Calculations on Ba2SrWO6 in R-3 with DFT (r2SCAN) yield a calculated direct band gap of 3.435 eV.
Calculations on MoSO6 in Pmn21, No. 31 (at p = 1.5 GPa) with hybrid DFT (HSE06) (remark: doubtful: the gap is so narrow that the bands may be crossed or inverted) yield a calculated direct band gap of 0.559 eV.
With DFT (PBEsol), we obtain for InGa4AlP6 in R3 a calculated direct band gap of 1.231 eV.
Calculations on indium phosphide (InP) with GW (G0W0@PBE) yield a calculated direct band gap of 1.036 eV. As measured, InP (F-43m) has a band gap of 1.41 eV (zincblende, 0 K).
With GLLB-SC, we obtain for a nanosheet of tin dioxide (SnO2) a calculated direct band gap of 5.658 eV.
Calculations on cubic lead titanate with DFT (PBE) yield a calculated direct band gap of 1.650 eV.
Calculations on InAlP2 in P-4m2, No. 115 (+2% (001) biaxial strain) with HSE06@PBE (remark: doubtful: the k-mesh, or the interpolation on it, may be too coarse) yield a calculated direct band gap of 2.085 eV. In experiments on In0.5Al0.5P (zincblende random alloy, F-43m), the smallest direct gap is 2.6 eV (film, low-temperature optical absorption).
Calculations on MgZnSi2N4 in Pc, No. 7 (strained +3.6% in shear between [010] and [001]) with HSE06@PBE yield a calculated direct band gap of 5.234 eV.
With HSE06@PBE, we obtain for h-MgO in P63/mmc (started as wurtzite) a calculated direct band gap of 5.201 eV. As measured, MgO (Fm-3m) has a band gap of 7.7 eV (direct, optical).
Calculations on KAuC2N2 in R-3, No. 148 with PBE0@PBE yield a calculated direct band gap of 4.594 eV.
With HSE06@PBE, we obtain for SrCaMoWO8 in I-4, No. 82 (+3% (001) biaxial strain) a calculated direct band gap of 5.588 eV.
Calculations on a nanosheet of WSSe (in-plane ε_xx = ε_yy = +2.4%) with HSE06@PBE yield a calculated direct band gap of 2.009 eV.